DFT results

1. RbInS2 (space group I-4m2), on the lattice of KInS2: DSH calculated minimum vertical band gap 3.683 eV
2. GeBi₄Te₇ (space group P3̄m1), -2.4% strain along the [112̄0] axis, no transverse cell relaxation: GLLB-SC calculated minimum vertical band gap 0.932 eV; vs measured: unstrained GeBi4Te7 (P-3m1): band gap = 0.21 eV (powder, temperature dependence of resistivity in the intrinsic region)
3. SrCa3Te2S2 (space group Cmmm), +1.5% biaxial strain in the (001) plane, other dimensions held: AK13 calculated minimum vertical band gap 3.078 eV
4. ordered InTe₀.₂₅Se₀.₂₅S₀.₅ (space group R3m): RS-DDH calculated minimum vertical band gap 0.978 eV
5. ordered Cd₀.₆Zn₀.₄S₀.₆Se₀.₄ (space group R3m): HLE17 calculated minimum vertical band gap 2.148 eV
6. CuPN₂ (space group I4̄2d): DFT (PBEsol) calculated minimum vertical band gap 2.016 eV
7. ordered Ge₀.₂₅Si₀.₇₅ (space group I4̄2d), +3% strain along the [100] axis, no transverse cell relaxation: HSE06 hybrid DFT calculated minimum vertical band gap 1.088 eV, E_strained − E_unstrained 9.090 meV atom⁻¹, stress along the uniaxial loading direction (positive for tension) 4.634 GPa
8. ordered CdIn₀.₅Al₁.₅O₄ (space group R3̄m), lattice parameters set to Zn₂InAl₃O₈ values: HSE06 hybrid DFT calculated minimum vertical band gap 4.344 eV